Computed values

| Compound | Symmetry | System | Method | Remark | Result | experiment |
|---|---|---|---|---|---|---|
| monoclinic Sr2CdB2O6 | C2/m | - | GW (G₀W₀@HSE06) | - | theoretical band gap 5.88 eV | - |
| orthorhombic Nb2CuSi2 | Immm | - | MS-PBEl | - | ΔEf -0.49 eV per atom | - |
| LiLa2AuO2Te2 | P-4m2 | - | r2SCAN+D4 | - | lowest ω_opt(Γ) (< 0 if imaginary) 33.26 cm⁻¹; mean electronic dielectric constant ε∞ 7.661; long-wavelength refractive index n∞ averaged over polarisation directions 2.768 | - |
| alpha-Ti | P63/mmc | -0.8% uniaxial strain along [1-100] | vdW-DF3-opt2 | - | electronic DOS in a window of about ±0.2 eV centered on the Fermi energy 1.142 states/eV per atom; average band velocity magnitude at EF 2.677 10⁵ m/s; strain energy 0.530 meV per atom; longitudinal stress in uniaxial tension (+) or compression (−) -1.111 GPa | - |
| ZrNH | F-43m | - | DFT-r2SCAN | - | theoretical band gap 2.10 eV | - |
| orthorhombic InBPAs | Pmm2 | - | LAK | - | ΔEf 0.05 eV per atom | - |
| Mg2PN3 | Cmc21 | - | PET-OMAD-S (machine-learned potential) | - | bulk modulus K 153 GPa | - |
| orthorhombic MnIr2 | Cmmm | [010] axis strained uniaxially by +1.2% | DFT-HSE06 | - | net magnetic moment μ 1.10 μB/atom | - |
| rhombohedral Sn2Cd2SeTe3 | R3m | - | DFT (LDA) | doubtful: it includes the strain energy of another functional's geometry | ΔEf -0.30 eV per atom | - |
| tetragonal KLiHgSe2 | I-4m2 | - | DFT-PBEsol | - | atomic volume 25.1 Å³ per atom | - |
| orthorhombic IrGa2 | Immm | - | DFT-r2SCAN | - | ρ 12.85 g/cm3; average nearest-neighbor distance 2.620 angstrom; lattice parameter a 2.964 angstrom; lattice parameter b 3.639 angstrom; c lattice constant 7.947 angstrom; avg. NN distance at the Ga site (12 neighbors) 2.735 angstrom | - |
| tetragonal MgBeGe2As4 | I-4 | - | DFT-r2SCAN | - | ΔEf -0.27 eV per atom | - |
| monoclinic Mg2LaTaO6 | C2/m | - | DFT-PBEsol | - | theoretical band gap 3.10 eV | - |
| TiNb2Pt | P42/mmc | - | PET-OMat-S (machine-learned potential) | - | elastic tensor component C44 61.26 GPa; ν_VRH 0.311; polycrystalline longitudinal elastic wave velocity vl 5.240 km/s; transverse acoustic velocity vT in polycrystalline form 2.747 km/s; Debye temperature derived from elastic moduli 355.0 K | - |
| tetragonal BaSrCa2P2O | I4mm | [001] axis strained uniaxially by +1% | HISS | - | theoretical minimum direct energy gap 1.789 eV; strain energy 0.646 meV per atom; longitudinal stress in uniaxial tension (+) or compression (−) 0.828 GPa | - |
| tetragonal Bi2O2Se | I4/mmm | [100] axis strained uniaxially by -1% | GAM | - | atomic volume 20.1 Å³ per atom | unstrained Bi2O2Se (I4/mmm): volume = 18.49 Å³/atom (diffraction) |
| tetragonal Rh2ZnB2 | I4/mmm | - | DFT-HSE06 | - | lowest ω_opt(Γ) (< 0 if imaginary) 163.7 cm⁻¹ | - |
| hexagonal ordered CdS0.5Se0.5 | P63mc | - | DFT-HSE06 | - | theoretical minimum direct energy gap 1.689 eV | - |
| Na6Al2As3P | Cm | - | DSH | - | theoretical minimum direct energy gap 2.284 eV | - |
| orthorhombic ZnHfO3 | Pnma | - | DFT-r2SCAN | - | lattice parameter a 5.399 angstrom; lattice parameter b 7.862 angstrom; c lattice constant 5.320 angstrom; ρ 8.586 g/cm3; average nearest-neighbor distance 2.018 angstrom; Hf–neighbour distance averaged over the 6 closest atoms 2.089 angstrom | - |
| orthorhombic La2Br4ICl | Amm2 | - | MVS | - | theoretical minimum direct energy gap 3.080 eV | - |
| chalcopyrite AgAlTe2 | - | under biaxial strain of -1.6% in the (110) plane | LMBJ | - | theoretical band gap 2.03 eV | unstrained AgAlTe2 (chalcopyrite, I-42d): band gap = 2.27 eV (direct) |
| tetragonal WNbSi2 | P4mm | - | PET-OMAD-S (machine-learned potential) | - | bulk modulus K 194 GPa | - |
| C15 TiCo2 | Fd-3m | - | WC | - | atomic volume 11.8 Å³ per atom | volume = 12.55 Å³/atom (diffraction) |